Computed values

When a 2D form of MnCdCl4 (uniaxially strained in-plane by -2%, normal to a shortest lattice vector) is calculated with PBE (remark: doubtful), the harmonic average of the effective mass of holes over crystal directions is 1.731 m_e.
When AlB5P6 (P-6m2, No. 187) is calculated with LDA, the harmonic average of the effective mass of holes over crystal directions is 0.361 m_e.
We ran PBEsol on BeCd2Se2Te (P3m1) and found that its harmonic average of the effective mass of holes over crystal directions is 0.226 m_e.
We ran PBEsol on ordered Cd0.5Zn0.5SnO3 (R3, No. 146) and found that its harmonic average of the effective mass of holes over crystal directions is 2.511 m_e.
We ran PBEsol on ordered SrZr0.5Ti0.5O3 (I4/m, No. 87) (ε = -2.25% along [110], all other strain components zero) (remark: doubtful) and found that its harmonic average of the effective mass of holes over crystal directions is 2.237 m_e.
When Zr2HfPb3O9 (P3m1, No. 156) is calculated with PBEsol, the harmonic average of the effective mass of holes over crystal directions is 0.847 m_e.
We ran LDA on HfZrO4 (P-4m2) (+1.6% biaxial strain in the (001) plane) (remark: doubtful) and found that its harmonic average of the effective mass of holes over crystal directions is 1.423 m_e.
We ran PBEsol on Li4NCl (R-3m, No. 166) ((0001) in-plane biaxial strain of -3%) (remark: doubtful) and found that its harmonic average of the effective mass of holes over crystal directions is 0.986 m_e.
When 4H-SiC is calculated with PBEsol, the harmonic average of the effective mass of holes over crystal directions is 0.620 m_e. Experiment gives it a hole mass of 1 m_e (4H, 300 K).
We ran PBE on ordered MgGe0.5Si0.5O3 (R3, No. 146) and found that its harmonic average of the effective mass of holes over crystal directions is 2.259 m_e.
When ordered Sr0.5Ca0.5TiO3 (P4/mmm, No. 123) (lattice fixed to that of BaCaTi2O6) is calculated with r²SCAN (remark: doubtful), the harmonic average of the effective mass of holes over crystal directions is 1.185 m_e.
When ordered PbZr0.5Ti0.5O3 (Amm2, No. 38) is calculated with LDA, the harmonic average of the effective mass of holes over crystal directions is 0.529 m_e.
We ran PBEsol on CsPbBr3 (Pm-3m) (on the lattice of CsHgBr3) and found that its harmonic average of the effective mass of holes over crystal directions is 0.043 m_e. As measured, unstrained CsPbBr3 (Pnma) has a hole mass of 0.26 m_e (angle-resolved photoelectron spectroscopy).
We ran PBE on a 2D form of ordered In0.375Ga0.625Se (-1% in-plane biaxial strain) and found that its harmonic average of the effective mass of holes over crystal directions is 3.188 m_e, its E_strain is 1.655 meV atom⁻¹ and its average in-plane stress (tensile positive) is -0.788 N/m.
We ran r²SCAN on BaPbTiO4 (I4mm) and found that its harmonic average of the effective mass of holes over crystal directions is 0.792 m_e.
We ran LDA on SnRbCsF6 (P3m1, No. 156) ((10-10) in-plane biaxial strain of +2%) and found that its harmonic average of the effective mass of holes over crystal directions is 1.998 m_e, its E_strain is 2.489 meV atom⁻¹ and its mean biaxial stress (tension positive) is 1.195 GPa.
We ran WC on Ti2SrPbO6 (P4/mmm, No. 123) (under 5 GPa) and found that its harmonic average of the effective mass of holes over crystal directions is 0.478 m_e.
We ran PBEsol on ordered MgGe0.5Si0.5N2 (Pc, No. 7) (shear strain of +3% between the [100] and [010] directions) and found that its harmonic average of the effective mass of holes over crystal directions is 1.667 m_e, its E_strain is 2.418 meV atom⁻¹ and its shear component of the stress tensor is 2.301 GPa.
When HfSi2O6 (C2/c, No. 15) is calculated with PBE (remark: doubtful), the harmonic average of the effective mass of holes over crystal directions is 2.721 m_e.
When ordered Ge0.5Si2.5N4 (Pm, No. 6) (+1% [010] uniaxial strain) is calculated with GFN1-xTB (tight binding), the harmonic average of the effective mass of holes over crystal directions is 1.817 m_e, the E_strain is 1.127 meV atom⁻¹ and the σ_uniaxial (tensile > 0) is 3.092 GPa.
We ran r²SCAN on TaPb2ScO6 (C2/m, No. 12) and found that its harmonic average of the effective mass of holes over crystal directions is 0.741 m_e.
We ran PBE+D3 on sinoite (Si2N2O) ((100) in-plane biaxial strain of +1%) and found that its harmonic average of the effective mass of holes over crystal directions is 2.277 m_e.
We ran rev-vdW-DF2 on ordered Sn0.25Ge0.75Se (Pm, No. 6) and found that its harmonic average of the effective mass of holes over crystal directions is 0.360 m_e.
When ordered W0.5Mo0.5Se1.5Te0.5 (P3m1, No. 156) is calculated with GLLB-SC, the harmonic average of the effective mass of holes over crystal directions is 1.218 m_e.